With PBE, we obtain for Bi2RuFeO6 (R3) (+3.6% uniaxial strain along [0001]) a density of states within about 0.2 eV of the Fermi energy of 0.623 states/eV per atom, a spin polarization near the Fermi level of -10.81 % and a largest atomic spin magnetic moment of 3.606 μ_B.
With SCAN, we obtain for hexagonal HfN4Ti3 (P-6m2, No. 187) (remark: doubtful: the k-mesh, or the interpolation on it, may be too coarse) a density of states within about 0.2 eV of the Fermi energy of 0.311 states/eV per atom.
Calculations on orthorhombic SRO (Cmcm, No. 63) with PBEsol yield a density of states within about 0.2 eV of the Fermi energy of 0.624 states/eV per atom and a total-energy difference E − E_I4/mcm of 27.32 meV/atom.
Calculations on cubic cobalt (Im-3m, No. 229) with PBEsol yield a density of states within about 0.2 eV of the Fermi energy of 1.466 states/eV per atom, an avg. Fermi velocity vF of 3.224 10⁵ m/s, a spin polarization near the Fermi level of -79.86 % and a largest atomic spin magnetic moment of 1.754 μ_B. Measurements on Co (Im-3m) find an ordered moment of 1.7 μB (film, for Co).
With PBEsol, we obtain for orthorhombic GaH2InTe2 (Pmm2, No. 25) a density of states within about 0.2 eV of the Fermi energy of 0.275 states/eV per atom.
Calculations on Ni2AgGe (Fm-3m) (on the lattice of Ni2ZnGe) with PBEsol yield a density of states within about 0.2 eV of the Fermi energy of 0.505 states/eV per atom, an avg. Fermi velocity vF of 6.375 10⁵ m/s, an arithmetic mean of the Voigt and Reuss shear moduli of 30.13 GPa, a Hill Young's modulus EH of 86.99 GPa, a c11 of 269.5 GPa and a c12 of 251.0 GPa.
Calculations on LaRu3Si2 (P6/mmm) with rSCAN yield a density of states within about 0.2 eV of the Fermi energy of 0.839 states/eV per atom.
Calculations on stannite-type copper manganese tin sulfide with PBE yield a density of states within about 0.2 eV of the Fermi energy of 0.116 states/eV per atom, a spin polarization near the Fermi level of 18.31 % and a largest atomic spin magnetic moment of 4.115 μ_B. When it is measured, the ordered moment is 4.28 μB (for Mn, at 2 K, by neutron diffraction, on a single crystal).
Calculations on orthorhombic CoNi2Ru (Cmmm, No. 65) with LDA yield a density of states within about 0.2 eV of the Fermi energy of 1.544 states/eV per atom, an avg. Fermi velocity vF of 2.523 10⁵ m/s, a spin polarization near the Fermi level of -33.95 % and a largest atomic spin magnetic moment of 1.654 μ_B.
Calculations on a two-dimensional structure of CoNiO4 (+2% uniaxial strain along a shortest lattice vector) with PBEsol yield a density of states within about 0.2 eV of the Fermi energy of 0.438 states/eV per atom, a spin polarization near the Fermi level of -91.27 %, a largest atomic spin magnetic moment of 0.728 μ_B, a strain-induced change in total energy of 3.937 meV/atom and an in-plane uniaxial stress (+ tensile, − compressive) of 2.766 N/m.
Calculations on CoCu2 (Fm-3m) with TPSS yield a density of states within about 0.2 eV of the Fermi energy of 0.905 states/eV per atom, an avg. Fermi velocity vF of 3.171 10⁵ m/s, a spin polarization near the Fermi level of -64.74 % and a largest atomic spin magnetic moment of 1.759 μ_B.
Calculations on orthorhombic HfN3TiZr (Imm2, No. 44) with TPSS yield a density of states within about 0.2 eV of the Fermi energy of 0.375 states/eV per atom.
With LDA, we obtain for CuNi3Sn2Bi (Cm) (+2% uniaxial strain along [001]) a density of states within about 0.2 eV of the Fermi energy of 0.526 states/eV per atom.
Calculations on a two-dimensional structure of HfSe6VZr (+0.5% biaxial strain in its plane) with LDA yield a density of states within about 0.2 eV of the Fermi energy of 0.700 states/eV per atom, a spin polarization near the Fermi level of 39.52 % and a largest atomic spin magnetic moment of 1.581 μ_B.
With PBEsol, we obtain for hexagonal GeNiPd (P63/mmc, No. 194) a density of states within about 0.2 eV of the Fermi energy of 0.601 states/eV per atom.
With PBE, we obtain for rock-salt tantalum carbide (Fm-3m, No. 225) a density of states within about 0.2 eV of the Fermi energy of 0.321 states/eV per atom, an avg. Fermi velocity vF of 9.431 10⁵ m/s, an arithmetic mean of the Voigt and Reuss shear moduli of 218.5 GPa, a Hill Young's modulus EH of 535.8 GPa, a c11 of 720.1 GPa and a c12 of 129.5 GPa. When it is measured, the shear modulus is 216 GPa (room-temperature experiment of Brown et al. 1966), the Young's modulus is 540 GPa, the C11 is 550 GPa (B1, single crystal, neutron data) and the C12 is 150 GPa (B1, single crystal, neutron data).
Calculations on MoReS2Te2 (P-6m2) with optB88-vdW yield a density of states within about 0.2 eV of the Fermi energy of 0.305 states/eV per atom.
Calculations on tetragonal Ba2O6TaTi (P4/mmm, No. 123) (-2% biaxial strain in the (100) plane) with PBE yield a density of states within about 0.2 eV of the Fermi energy of 0.220 states/eV per atom, a strain-induced change in total energy of 12.35 meV/atom and an average in-plane stress (tensile positive) of -7.556 GPa.
Calculations on tetragonal O2RuS2Sr2 (I4/mmm, No. 139) (-1.5% biaxial strain in the (110) plane) with PBEsol yield a density of states within about 0.2 eV of the Fermi energy of 0.551 states/eV per atom, a spin polarization near the Fermi level of -20.71 %, a largest atomic spin magnetic moment of 1.076 μ_B, a strain-induced change in total energy of 5.299 meV/atom and an average in-plane stress (tensile positive) of -3.218 GPa.
With PBEsol, we obtain for WCoPtNi (Pmmm) a density of states within about 0.2 eV of the Fermi energy of 1.320 states/eV per atom.
With PBE, we obtain for cubic BaO6RuSrTi (F-43m, No. 216) (remark: doubtful) a density of states within about 0.2 eV of the Fermi energy of 0.245 states/eV per atom and a largest atomic spin magnetic moment of 1.061 μ_B.
Calculations on bcc sodium with LDA yield a density of states within about 0.2 eV of the Fermi energy of 0.443 states/eV per atom and an avg. Fermi velocity vF of 10.98 10⁵ m/s.
With LDA (VWN), we obtain for NbReS4 (P-6m2) a density of states within about 0.2 eV of the Fermi energy of 0.748 states/eV per atom and a largest atomic spin magnetic moment of 0.000 μ_B.
With PBEsol, we obtain for Cr3Fe3GaBi (Pm) (-4.5% uniaxial strain along [100], other dimensions held) a density of states within about 0.2 eV of the Fermi energy of 0.897 states/eV per atom, a spin polarization near the Fermi level of 11.93 %, a largest atomic spin magnetic moment of 1.829 μ_B and a stress along the uniaxial loading direction (positive for tension) of -12.65 GPa.